| Formula | Space group | System | Method | Remark | Result | experiment |
|---|---|---|---|---|---|---|
| hexagonal CoTiSi | No. 189 | manganese substitutional on titanium, 1 in 9 | hybrid DFT (HSE06) | doubtful: it includes the strain energy of another functional's geometry | substitution energy -0.1 eV | - |
| tetragonal NiNb₄P(101) slab | No. 124 | 7.7 Å film | SCAN+rVV10 | - | electron work function 4.2 eV | - |
| tetragonal Zn₂Au₂Sr | No. 129 | - | DFT (r2SCAN) | doubtful: the k-mesh, or the interpolation on it, may be too coarse | D(E) averaged from about 0.2 eV below to about 0.2 eV above EF 0.428 states/eV per atom | - |
| tetragonal Ga₄Zn₂ZrHf | No. 139 | - | PET-OMat-S (machine-learned potential) | - | transverse acoustic velocity vT in polycrystalline form 2.543 km s⁻¹; Debye temperature from elastic wave velocities 328.7 K | - |
| monoclinic ZnMgSi₂O₆ | No. 15 | - | rigid-ion Morse (force field) | - | bulk modulus 97 GPa | - |
| cubic Fe₄BaSb₁₂ | No. 204 | neutral antimony on the iron site, 34-atom cell | r2SCAN+SOC | - | D(E) averaged from about 0.4 eV below to about 0.4 eV above EF 0.275 states/eV per atom; net magnetic moment of the simulation cell (spin only) 1.033 μ_B; largest single-site spin moment (m_max) 0.522 μ_B; highest atom-resolved orbital moment mL in absolute value 0.054 μ_B | - |
| hexagonal MnSr₃N₃(0001) slab | No. 176 | 7.8 Å film | DFT (PBEsol) | - | average nearest-neighbor distance 2.088 Å; slab thickness between the outermost nuclei 5.147 Å; shortest nearest-neighbor distance 1.677 Å | - |
| trigonal SnFe₂Sr₃O₉ | No. 147 | neutral missing oxygen atom (next to 2 Fe), 45-atom cell | r2SCAN+rVV10 | - | D(E) averaged from about 0.4 eV below to about 0.4 eV above EF 0.051 states/eV per atom; spin polarisation near the Fermi level 82.36 %; net magnetic moment of the simulation cell (spin only) 26 μ_B; largest single-site spin moment (m_max) 3.641 μ_B | - |
| tetragonal HgAg₂I₄ | No. 82 | neutral missing mercury atom, 35-atom cell, from the pure elements | DFT (LDA) | doubtful: it includes the strain energy of another functional's geometry | E_form 2.3 eV | - |
| TaW4S9Te | R3m | neutral W vacancy (site 1 of 4), 45-atom cell | r2SCAN+rVV10 | - | D(E) averaged from about 0.4 eV below to about 0.4 eV above EF 0.167 states/eV per atom | - |
| orthorhombic Al₆Cu₃Ni₂Pt | No. 42 | lead substitutional on aluminum (next to 6 Al, 2 Cu, 4 Ni and 2 Pt), 1 in 12 | BLYP | - | D(E) averaged from about 0.4 eV below to about 0.4 eV above EF 0.261 states/eV per atom | - |
| Ag2Cu3Al8 | Cmmm | (110) surface, 6.8 Å film | r2SCAN+SOC | - | electron work function 4.5 eV | - |
| trigonal In₂AuPd(101̄0) slab | No. 164 | 10.9 Å film | BLYP | - | electron work function 3.5 eV | - |
| Y2AgGa9 | P4/mmm | neutral Ga vacancy (site 3 of 4), 24-atom cell | DFT (r2SCAN) | - | mean outward displacement of first-shell atoms from the defect site -0.052 Å; largest displacement of a host atom 0.321 Å | - |
| Ca3V2O8 | C2/m | Te substituting for Ca (site 2 of 2), 1 in 12 | DFT (r2SCAN) | - | net magnetic moment of the simulation cell (spin only) 2 μ_B | - |
| monoclinic Nb₂Ta₉ | No. 12 | - | DFT (PBEsol) | without LO-TO splitting | ω_max(Γ) 182 cm⁻¹ | - |
| tetragonal Ni₂Zr₂Sb | No. 127 | - | MACE-MPA-0 (machine-learned potential) | - | Voigt–Reuss–Hill shear modulus 39.48 GPa; VRH Young's modulus 106.9 GPa; elastic constant C11 169.8 GPa; elastic constant C12 88.01 GPa; elastic constant C13 107.0 GPa; elastic constant C33 154.3 GPa | - |
| CsCl-type InRh | - | lead substitutional on indium, 1 in 16 | DFT (r2SCAN) | - | substitution energy 1.6 eV | - |
| CaNbB4 | - | (11-20) film, about 8 Å thick, with Ba for the outermost Ca | hybrid DFT (HSE06) | - | electron work function 2.6 eV | - |
| monoclinic BaSb₂P | No. 12 | potassium substitutional on barium, 1 in 8 | DFT (r2SCAN) | - | a 12.41 Å; unit cell dimension b 8.585 Å; c 5.373 Å; avg. dopant–NN distance (7 neighbors) 3.601 Å; ΔV_atom/V_atom 0.074 % | - |
| tetragonal CoC₄N₆ | No. 136 | - | HSEsol | - | largest single-site spin moment (m_max) 2.688 μ_B; optical transition energy (median) 10.32 eV | CoC4N6 (Pnnm): ordered moment = 2.67 μB (for Co, neutron powder diffraction) |
| Cd2Zn3Se5 | I-4m2 | (100) surface, 8.2 Å film | hybrid DFT (HSE06) | - | average nearest-neighbor distance 2.476 Å; slab thickness between the outermost nuclei 6.864 Å; shortest nearest-neighbor distance 2.413 Å | - |
| MoRuAl | I4mm | (110) surface, 10.4 Å film | DFT (LDA) | doubtful: it includes the strain energy of another functional's geometry | surface energy per unit area 2.8 J/m^2 | - |
| Ba2TaRuO6 | P4/mmm | N substituting for O (next to 2 Ta), 1 in 24 | DFT (r2SCAN) | - | a 5.747 Å; c 4.051 Å; avg. dopant–NN distance (2 neighbors) 1.949 Å; ΔV_atom/V_atom -0.154 % | - |